Simulation summary

compound; space group; theory; result; experimental value
InPu2F8; Cm; r²SCAN; "nearest-neighbour Pu–F distance 2.29 Å; nearest-neighbour In–F distance 2.73 Å"; -
Ag2TeCl6; R-3; r2SCAN+rVV10; "energy above hull (E_hull) 21 meV atom⁻¹; cohesive energy of the solid 2.58 eV per atom; density ρ 4.11 g/cm^3; E_form (SOC) -0.716 eV per atom"; -
Sr2AgAu4Ge3; P-4m2; r²SCAN; "average Bader volume of Sr 19.0 Å³; average Bader volume of Ag 20.0 Å³; average Bader volume of Au 25.5 Å³; average Bader volume of Ge 19.4 Å³"; -
CrCoH; Pmma; r²SCAN; "nearest-neighbour Co–H distance 1.83 Å; nearest-neighbour Cr–H distance 1.91 Å"; -
Mg2C3; C2/m; r²SCAN; ΔEf 0.11 eV per atom; Mg2C3 (Pnnm): formation enthalpy = 79.5 kJ/mol (298 K)
Fe3Ni2Pd; Cmmm; r²SCAN; bulk modulus B0 188 GPa; -
Pd9Cu3B5; P-62m; r²SCAN; "Bader partial charge averaged over Pd sites -0.19 e; Bader partial charge averaged over Cu sites 0.29 e; Bader partial charge averaged over B sites 0.16 e"; -
Na3Ca2TaO6; C2/m; r²SCAN; ΔEf -2.76 eV per atom; -
Y6Ag5Al; Cmmm; r²SCAN; atomic volume 23.9 Å³ per atom; -
FeTiTe2; Pmna; r2SCAN+rVV10; g(EF) 0.31 per eV per atom; -
Ti2Ta5; I4/mmm; r²SCAN; ΔEf 0.04 eV per atom; -
NiSc6Se5; C2/m; r²SCAN; net magnetic moment μ 0.00 μB per atom; -
Al2Se3; Cc; r²SCAN; atomic volume 25.4 Å³ per atom; volume = 24.63 Å³/atom (diffraction)
Pt2GaGe; P21/m; r²SCAN; "nearest-neighbour Pt–Ge distance 2.48 Å; nearest-neighbour Pt–Ga distance 2.52 Å"; -
Rb4CeAc3O8; R-3m; r2SCAN+U shifted to the HSE06 gap; "n(E ⊥ c) at 589 nm 1.87; refractive index along the c axis at 589 nm 1.81"; -
BaSn3; R-3m; r²SCAN; "volume-specific absorption cross-section σ_abs/V of a small sphere in H₂O (400–700 nm) 13 μm²/μm³; volume-specific absorption cross-section σ_abs/V of a small sphere in H₂O (700–1350 nm) 4.5 μm²/μm³"; -